| crystal | space group | case | method | theoretical VBM–CBM gap [eV] | measured |
|---|---|---|---|---|---|
| OsSbSe | P21/c, monoclinic | (001) plane strained biaxially by +2.4%, remaining dimensions unchanged | GGA-PBEsol | 0.98 | - |
| intermetallic Li2PdAg | Fm-3m, cubic | - | DFT-LDA | 0.00 | - |
| SnPbSe2 | R-3m | -1.2% biaxial strain in the (10-10) plane | GGA-PBE | 0.00 | - |
| ZnGeBr5Cl | - | 2D slab | HSE06@PBE | 2.70 | - |
| Sn2Ge3SiN8 | Cm, monoclinic | +0.5% equibiaxial strain in (001) | r²SCAN | 1.56 | - |
| Pb2HfSnO6 (lead hafnium tin oxide) | I4mm, tetragonal | - | HSE03 | 3.29 | - |
| SiBr4 | P21/c | +1.5% biaxial strain in the (100) plane | HSE06@PBE | 5.33 | - |
| matlockite (PbFCl) | P4/nmm | -3% biaxial strain in the (001) plane | DFT-LDA | 3.11 | unstrained PbFCl (P4/nmm): band gap 5.2 eV (single crystal, reflection spectroscopy) |